Simulation summary

Task: estimate the GGA-PBEsol result for Li8Cu (I4/mmm).
Answer: reflectance R at λ = 589 nm 90.95 %, real part of the complex refractive index at 589 nm 0.244, k (589 nm) 3.037, real part of the complex refractive index at 193 nm 0.467 and k (193 nm) 0.881

Task: estimate the DFT-LDA result for Pb<sub>3</sub>Nb<sub>2</sub>O<sub>8</sub> (R-3m, rhombohedral) (remark: doubtful: it includes the strain energy of another functional's geometry).
Answer: formation enthalpy -2.12 eV/atom

Task: estimate the GGA-PBEsol result for HfPd<sub>2</sub>In (P4/mmm, tetragonal).
Answer: compression modulus 156 GPa

Q: What does r²SCAN give for HoCoC (P4<sub>2</sub>/mmc, tetragonal) (under an applied pressure of 2.5 GPa)?
A: The magnetic moment is 1.56 μB per atom.

Task: estimate the GGA-PBEsol result for InBr (Cmcm, orthorhombic).
Answer: lowest Γ-point phonon frequency excluding acoustic modes (imaginary reported as negative) 22.93 cm-1

Q: What does SOGGA give for NbFeNi (Pma2)?
A: The DOS within ~0.4 eV of E<sub>F</sub> is 1.334 states/eV per atom, the spin polarization around the Fermi energy is -2.40 % and the largest on-site spin moment is 0.921 Bohr magnetons.

Q: What does GGA-PBEsol give for Sc<sub>6</sub>S<sub>2</sub>OSe<sub>6</sub> (Imm2, orthorhombic) ((001)-plane biaxial strain: -3.6%)?
A: The E<sub>strain</sub> is 6.614 meV/atom and the mean in-plane stress σ<sub>∥</sub> (positive = tensile) is -1.044 GPa.

Task: estimate the r²SCAN+rVV10 result for HfPt2Se5Te (P3m1).
Answer: atomic volume 23.4 Å3/atom

Q: What does PET-MAD-S 1.6 (machine-learned potential) give for ZrTiMo<sub>2</sub>Si<sub>2</sub> (Pmn2<sub>1</sub>, orthorhombic) (cell parameters taken from HfZrMo<sub>2</sub>Si<sub>2</sub>)?
A: The compression modulus is 147 GPa.

Q: What does r²SCAN give for Sn<sub>3</sub>GeSi<sub>8</sub> (Cm, monoclinic) (uniaxial strain ε = -1.5% along [001])?
A: The cell length a is 11.22 angstrom, the lattice parameter b is 4.028 angstrom, the c is 13.31 angstrom, the density is 3.607 g cm⁻³, the average distance from each atom to its closest neighbor is 2.414 angstrom and the shortest Sn–neighbor distance in the first coordination shell is 2.506 angstrom.

As measured, unstrained AlAs (F-43m) has a volume of 22.67 Å³/atom (diffraction).
Task: estimate the HSEsol+SOC result for NiAs-type AlAs (uniaxial strain ε = +2% along [0001]).
Answer: atomic volume 17.8 Å3/atom

Task: estimate the r²SCAN result for SrLaAg2Si2 (Pmma) (on the lattice of SrLaZn2Si2).
Answer: DOS within ~0.4 eV of E<sub>F</sub> 0.388 states/eV per atom